Calculated properties

Fe₂PtNi in I4/mmm
functional: LDA
magnetization M: 1.58 μB per atom

monoclinic zirconia in P2₁/c
functional: PBEsol
average volume per atom: 11.6 Å³/atom
measured: volume 11.74 Å³/atom (diffraction)

NbMoN2 in P3m1
functional: PBE
N(E) within ~0.2 eV of EF: 0.610 states/eV per atom

rutile VO2 in P42/mnm, -1.2% uniaxial strain along [001]
functional: PBE
magnetization M: 0.33 μB per atom

CuIn₂Te₄ in I-4, -1% equibiaxial strain in (100)
functional: PBE
N(E) within ~0.2 eV of EF: 0.521 states/eV per atom

Mo2RuCoSi2 in Pmmm
functional: PBE
N(E) within ~0.2 eV of EF: 0.667 states/eV per atom

GdYSi₄ in I-4m2
functional: r2SCAN
remark: doubtful: it includes the strain energy of another functional's geometry
E_form: -0.57 eV/atom

Ce2Al2GeSi in Imm2
functional: PBE
N(E) within ~0.2 eV of EF: 2.240 states/eV per atom
spin polarization near the Fermi level: 79.00 %
largest on-site spin moment: 0.717 μB

HfVTiO₆ in P3m1, under an applied pressure of 15 GPa
functional: r2SCAN
magnetization M: 0.11 μB per atom

wurtzite magnesium selenide
functional: CHGNet 0.3.0 (machine-learned potential)
average volume per atom: 27.2 Å³/atom

GaAlN₂ in P3m1, +2% [0001] uniaxial strain
functional: PET-OMat-S+D3(BJ) (machine-learned potential)
average volume per atom: 11.1 Å³/atom

CsCl-type TiZn, (001)-plane biaxial strain: +1.6%, cell clamped out of plane
functional: PBEsol
remark: without LO-TO splitting
highest Γ-point phonon frequency: 220 cm⁻¹

SnP in Fm-3m, on the lattice of SnAs
functional: PW91
computed energy band gap: 0.00 eV

Hf₄C₃N in Pm-3m
functional: PBEsol
average volume per atom: 12.0 Å³/atom

NaCuClI in R3m, under an applied pressure of 2 GPa
functional: LDA
average volume per atom: 22.9 Å³/atom

tetragonal barium peroxide in I4/mmm
functional: PET-OMAD-S+D3(BJ) (machine-learned potential)
average volume per atom: 15.8 Å³/atom
measured: volume 16.52 Å³/atom (diffraction)

Ge3Si5 in Pmm2, +4.5% biaxial strain in the (001) plane
functional: PBEsol
cell parameter a: 4.087 Å
b: 8.169 Å
c-axis length: 5.314 Å
calculated density: 3.354 g cm⁻³
average nearest-neighbour interatomic distance: 2.423 Å
shortest Ge–neighbor distance in the first coordination shell: 2.444 Å

SiSn in Pmma
functional: PBE0
computed direct gap Eg,dir: 0.327 eV

Rb5Cl4I in P4/mmm, at 0.5 GPa
functional: r²SCANh
computed energy band gap: 5.14 eV

Ge2SiN4 in Cc, +0.75% biaxial strain in the (001) plane
functional: PBEsol
cell parameter a: 6.779 Å
b: 9.519 Å
c-axis length: 5.783 Å
calculated density: 5.031 g cm⁻³
average nearest-neighbour interatomic distance: 1.786 Å
shortest N–neighbor distance in the first coordination shell: 1.751 Å

InGaPAs in P3m1, +2.25% [0001] uniaxial strain
functional: PBE
energy relative to the unstrained structure: 4.600 meV per atom
tension-positive uniaxial stress: 2.573 GPa

magnesium metagermanate in P4mm, under an applied pressure of 1.5 GPa
functional: LDA
average volume per atom: 10.9 Å³/atom
measured: MgGeO3 (C2/c) at ambient pressure: volume 10.88 Å³/atom (293 K, diffraction)

Hf₃P₂S₃ in P-62m, -1.5% equibiaxial strain in (0001)
functional: PBE
cell parameter a: 6.999 Å
c-axis length: 3.595 Å
calculated density: 7.550 g cm⁻³
average nearest-neighbour interatomic distance: 2.542 Å
shortest Hf–neighbor distance in the first coordination shell: 2.459 Å
maximum first-shell bond length around hafnium: 2.789 Å

Ba₂TiZrO₆ in P4/mmm
functional: r2SCAN
calculated density: 6.130 g cm⁻³
average nearest-neighbour interatomic distance: 2.187 Å
cell parameter a: 5.785 Å
c-axis length: 4.126 Å
mean distance between the barium site and the 12 closest atoms: 2.901 Å

TaCrAlC in P6₃mc
functional: r2SCAN
remark: doubtful: it includes the strain energy of another functional's geometry
E_form: -0.28 eV/atom

CdHgSTe in P3m1
functional: PW91
incompressibility: 45 GPa

C54-titanium disilicide, +2.25% [010] uniaxial strain
functional: revPBE
N(E) within ~0.2 eV of EF: 0.368 states/eV per atom

WMoO₆ in I4/mmm, under an applied pressure of 5 GPa
functional: PBEsol
computed direct gap Eg,dir: 0.244 eV

Hf3SnO8 in P-4m2
functional: PBEsol
calculated density: 9.846 g cm⁻³
average nearest-neighbour interatomic distance: 2.045 Å
cell parameter a: 3.556 Å
c-axis length: 10.43 Å
mean distance between the tin site and the 4 closest atoms: 2.055 Å

Mo₃VTe₈ in P-6m2, -3% equibiaxial strain in (0001)
functional: rev-vdW-DF2
εzz (z normal to the (0001) plane): 2.111 %

HfWTi2O8 in Pm, +1% biaxial strain in the (001) plane, other dimensions held
functional: LAK
computed energy band gap: 0.00 eV

YSc₂AlN₄ in I4/mmm
functional: r²SCAN+D3(BJ)
Debye characteristic temperature from elastic data: 816.3 K